DFT (PBE) predicts that Sb_Sn in Cu₂FeSnS₄ (space group Fmm2, no. 42) (1 out of 4) has a ΔE_sub of 0.87 eV.
DFT (PBE) predicts that L10 NiFe(1 0 1) (d_slab = 8.2 Å) has an electron work function of 4.87 eV.
DFT (PBE) predicts that RuNiSi₂ (space group Pmn2₁, no. 31) has a ΔHf of -0.59 eV/atom.
AM05 gives W₂NbVO₈ (space group Cmm2, no. 35) a net magnetic moment μ of 0.00 μB/atom.
DFT-LDA predicts that TiSnS₂Se₂ (space group Cm, no. 8) has an electronic density of states at the Fermi level N(EF) of 0.250 states/eV per atom.
DFT (PBE) gives InGa₂AsP₂ (space group P4mm, no. 99) a D_calc of 5.390 g/cm3, an average nearest-neighbor distance ⟨dNN⟩ of 2.525 Å, a length of lattice vector a of 3.806 Å, a lattice constant c of 8.320 Å, a mean nearest-neighbour (NN) distance of indium for a coordination number of 6 of 2.782 Å and a mean nearest-neighbour (NN) distance of gallium for a coordination number of 6 of 2.766 Å.
DFT (PBE) predicts that neutral Sn_Mn in ilmenite-type MnSnO₃ (calculated in a cell of 40 atoms) has a net spin magnetization integrated over the cell of 5 Bohr magnetons and a largest atomic spin magnetic moment of 4.052 Bohr magnetons.
DFT (PBE) predicts that the (111) surface of Rh (space group Fm-3m) (10.9 Å film) (remark: doubtful: the k-mesh, or the interpolation on it, may be too coarse) has a N(E) within ~0.2 eV of EF of 1.617 states/eV per atom.
DFT (PBE) gives Ga2Al3As3Sb2 (space group Cm) a V/N of 26.2 A^3/atom.
DFT-LDA predicts that the (11-20) surface of In2Ga3As4Sb (space group R3m) (6.3 Å film) has an ionization potential of 5.03 eV.
optB88-vdW predicts that PtNiSi₂(0 1 0) (space group Pmc2₁, no. 26) (d_slab = 17.6 Å) has a N(E) within ~0.2 eV of EF of 0.436 states/eV per atom.
rev-vdW-DF2 gives a sheet of ZrNCl (space group R-3m) (1 layer) an ionization potential of 6.85 eV.
DFT (PBEsol) predicts that Nb₂O₅(0 1 0) (space group Pmmn, no. 59) (d_slab = 12.9 Å) has a calculated Eg (direct) of 2.250 eV. In experiments on bulk Nb2O5 (orthorhombic T-phase, Pbam), the band gap is 3.42 eV (powder, UV-vis spectroscopy).
DFT (PBEsol) predicts that a film, in (112̄0) orientation, of HfWC (approx. thickness 8 Å, Zr instead of the outermost Hf) has a N(E) within ~0.2 eV of EF of 0.697 states/eV per atom.
DFT (PBEsol) predicts that Se_N (next to 1 Si) in ZnSiN₂ (space group R3m, no. 160) (at a (0001) biaxial strain of -1.2% (ordered structure's axes), site fraction 1/14) has a length of lattice vector a of 3.022 Å, a lattice constant c of 16.00 Å, an average nearest-neighbor distance at the doped site of 2.224 Å and a volumetric strain based on volume per atom of 2.736 %.
DFT (PBEsol) gives MgCu2O3 (space group Pmmn) a calculated band gap Eg of 0.00 eV. In the lab, it shows a band gap of 1.0 eV.
DFT (PBEsol) gives VW₃Ge₂Si₆ (space group C2/m, no. 12) a ΔHf of -0.36 eV/atom.
DFT (PBEsol) predicts that neutral V_Al (site 2 of 2) in Ga₂AlN₃ (space group P3m1, no. 156) (calculated in a cell of 48 atoms) (remark: doubtful) has a net spin magnetization integrated over the cell of 2.999 Bohr magnetons.
DFT (PBE) gives the (110) surface of Pb2SeTe (space group Pmc21) (12.7 Å film) an electron affinity (EA) of 3.81 eV.
DFT (PBE) gives TaAs₂(1 0 0) (space group C2/m, no. 12) (d_slab = 12.2 Å) an electron work function of 4.80 eV.
mBJ gives ordered Mg₀.₂₅Zn₀.₇₅O (space group Pm, no. 6) a hole effective mass mh* harmonically averaged over directions of 1.243 m₀.
EAM (force field) gives NiCu₂Al₃ (space group P3̄m1, no. 164) an elastic constant C11 of 116.5 GPa, an elastic constant C12 of 51.76 GPa, an elastic constant C13 of 31.17 GPa, an elastic constant C33 of 136.9 GPa and an elastic constant C44 of 12.05 GPa.
DFT (PBE) predicts that a neutral Sb vacancy in NiSbSe (space group P213) (24-atom cell, from the pure elements) (remark: doubtful: it includes the strain energy of another functional's geometry) has a ΔEf of 1.25 eV.
DFT-LDA predicts that neutral V_Te (next to 3 Sc) in Sc₂Ge₂Te₅ (space group P3̄m1, no. 164) (calculated in a cell of 36 atoms) (remark: doubtful: the moment doesn't fit the electron count, so bands are partly filled on this k-mesh) has a net spin magnetization integrated over the cell of 0.829 Bohr magnetons and a largest atomic spin magnetic moment of 0.193 Bohr magnetons.
revPBE+D3(BJ) predicts that the (10-10) surface of wurtzite InN (space group P63mc) (12.4 Å film) (remark: doubtful: it includes the strain energy of another functional's geometry) has a γ_surf of 1.60 J/m^2.
PBE0 gives Sb_Mo (site 2 of 4) in Mo₄S₃Se₃Te₂ (space group P3m1, no. 156) (x_Sb = 8.33%) (remark: doubtful: a missing or small moment may come from starting with too little spin, or none) a net spin magnetization integrated over the cell of 0.000 Bohr magnetons and a largest atomic spin magnetic moment of 0.000 Bohr magnetons.
EAM (force field) predicts that AgCu (space group R3̄m, no. 166) (remark: without LO-TO splitting) has a highest phonon wavenumber at q = 0 (without LO–TO splitting) of 210 1/cm.
DFT (PBE) predicts that L12 TiZn₃(1 1 1) (space group Pm3̄m, no. 221) (d_slab = 4.5 Å) (remark: doubtful: it includes the strain energy of another functional's geometry) has a γ_surf of 1.28 J/m^2.
PBE+D3(BJ) gives InGa3Te2Se2 (space group P3m1) a length of lattice vector a of 3.996 Å and a lattice constant c of 16.25 Å.
DFT (PBE) gives a two-dimensional structure of WSeTe (remark: doubtful) an ionization potential of 5.23 eV.
DFT (PBEsol) gives IrCoSi2 (space group P21) (remark: without LO-TO splitting) a highest phonon wavenumber at q = 0 (without LO–TO splitting) of 423 1/cm.
DFT (PBE) gives MgCd₂Te₃ (space group P3m1, no. 156) a length of lattice vector a of 4.658 Å, a lattice constant c of 11.38 Å, a D_calc of 4.907 g/cm3, an average nearest-neighbor distance ⟨dNN⟩ of 2.842 Å and a shortest interatomic distance of 2.820 Å.